Calculated properties

Crystal & Symmetry & System & measured & Theory & Result \\
\hline
Ti3WO8 & P2/m & - & - & DFT-r2SCAN & density of states within about 0.4 eV of the Fermi level 0.454 states/eV per atom \\
YbPt3 & Pm-3m & - & volume = 16.48 Å³/atom (diffraction) & DFT-PBEsol & volume 16.5 Å³ per atom \\
YF3 & P-3c1 & neutral Li interstitial, 24-atom cell & - & optPBE-vdW & calculated widest gap near the Fermi level 7.483 eV; calculated gap between filled and empty levels 0.000 eV \\
ZnCo2Si & - & (110) thin film, with a thickness of about 11 Å, orientation given in the ordered crystal's own axes & - & HSEsol & calculated band gap 0.00 eV \\
NiCr4 & Fmmm & (010) face, 3.9 Å slab & - & DFT-r2SCAN & surface energy 3.06 J/m² \\
ordered Al0.5In0.125Ga0.375N & Cm & - & - & DFT-r2SCAN & mean distance from Ga to its 4 nearest neighbours 1.950 Å; mean distance from In to its 4 nearest neighbours 2.093 Å \\
SrPt2Si & P3212 & - & - & DFT-r2SCAN & density of states within about 0.4 eV of the Fermi level 0.357 states/eV per atom \\
CrClBr2 & C2/m & - & - & DFT (LDA) & mean electron effective mass 1.59 electron masses \\
Sc5GeS5 & C2/m & - & - & DFT-HSE06 & calculated band gap 0.00 eV \\
Zn6TaTi2 & P6/mmm & - & - & DFT (LDA) & density of states within about 0.4 eV of the Fermi level 0.707 states/eV per atom \\
ZnCo2Sc3 & P4/mmm & (101) face, 8.9 Å slab & - & DFT-r2SCAN & density of states within about 0.2 eV of the Fermi level 0.868 states/eV per atom \\
CoNbGe & F-43m & neutral missing germanium atom, 48-atom supercell, elemental reference states & - & PET-OMat-S (machine-learned potential) & formation energy 4.48 eV \\